| Compound | Space group | System | Functional | Remark | Average volume per atom [Å3/atom] | measured |
|---|---|---|---|---|---|---|
| AgIn0.75Al0.25Te2 | #122 | randomly substituted solid solution | r2SCAN+rVV10 | - | 32.6 | - |
| Fe0.25Mo0.75 | Im-3m | random alloy | r2SCAN | - | 14.8 | - |
| Bi10Mo3O24 | #5 | - | r2SCAN | - | 15.8 | - |
| Pb2O3 | P21/c | - | r2SCAN | - | 15.6 | volume = 15.28 Å³/atom (diffraction) |
| LaLuO3 | #62 | - | r2SCAN | - | 14.6 | - |
| Hg0.257Mg0.743Te | F-43m | random alloy | r2SCAN+rVV10 | - | 33.7 | - |
| La3MnFeS7 | #173 | - | r2SCAN | - | 22.9 | - |
| CrPdP | #189 | - | r2SCAN | - | 14.2 | - |
| Rb2TbScTe4 | #10 | - | r2SCAN+rVV10 | - | 35.3 | - |
| GdAl0.625Ga0.375O3 | Pnma | random alloy | r2SCAN | - | 10.7 | - |
| PdPoCl2 | #11 | - | r2SCAN+rVV10 | - | 24.1 | - |
| Y0.233Ca0.767Ge | #63 | randomly substituted solid solution | r2SCAN | - | 24.1 | - |
| CaSn2O4 | #74 | - | r2SCAN | - | 15.4 | - |
| Ni3Si0.25Sn0.75 | #221 | randomly substituted solid solution | r2SCAN | - | 12.0 | - |
| Fe0.5Zr0.5Pt3 | #221 | randomly substituted solid solution | r2SCAN | - | 15.5 | - |
| YGe0.233Ga0.767 | #63 | randomly substituted solid solution | r2SCAN | - | 23.6 | - |
| Cu2GeTe2.267Se0.733 | Imm2 | random alloy | r2SCAN+rVV10 | - | 25.1 | - |
| CaV0.125Zr0.875O3 | #62 | randomly substituted solid solution | r2SCAN+U | - | 12.6 | - |
| Ba4MnGa2S6F4 | #64 | - | r2SCAN | - | 21.8 | volume = 21.83 Å³/atom (293 K, diffraction) |
| CdSeTe (Te fraction 0.25) | #186 | randomly substituted solid solution | r2SCAN+rVV10 | - | 29.9 | - |
| keutschite (AgCu2AsS4) | - | - | r2SCAN | - | 19.4 | - |
| ordered LiSn0.5Ge0.5Cl3 | #146 | - | r2SCAN+rVV10 | - | 24.3 | - |
| Pb0.486Ge0.514Te | Fm-3m | random alloy | r2SCAN+rVV10 | The cell didn't keep the structure that is given, since the atoms of one kind of site moved 0.15 Å together, so its values are those of a distorted form | 31.1 | - |
| Sc4N3 | #166 | - | r2SCAN | - | 13.4 | - |